{"formula": "Mn4VN5", "sg": "P4/nmm, #129", "xc": "DFT (r2SCAN)", "V/N [Å³/atom]": 9.1}
{"formula": "cinnabar-type mercuric selenide", "sg": "P3221, #154", "xc": "HSE06+D3", "V/N [Å³/atom]": 25.0, "experiment": "HgSe (F-43m): volume 28.15 Å³/atom (diffraction)"}
{"formula": "Y6ScMg22", "sg": "R3m, #160", "xc": "DFT (r2SCAN)", "V/N [Å³/atom]": 25.0}
{"formula": "Zr2GeSeS4", "sg": "P3m1, #156", "xc": "hybrid DFT (HSE06)", "V/N [Å³/atom]": 26.7}
{"formula": "Nd2Ni2In", "sg": "Immm, #71", "xc": "DFT (r2SCAN)", "V/N [Å³/atom]": 21.4}
{"formula": "Sm(HSeO3)(SeO3)·2H2O", "sg": "P212121, #19", "xc": "r2SCAN+rVV10", "V/N [Å³/atom]": 11.8, "experiment": "volume 12.03 Å³/atom (293 K, diffraction)"}
{"formula": "SrAuO2", "sg": "C2/m, #12", "xc": "DFT (r2SCAN)", "V/N [Å³/atom]": 15.8}
{"formula": "Na7O2(PO4)", "sg": "Pna21, #33", "xc": "DFT (PBEsol)", "V/N [Å³/atom]": 13.6}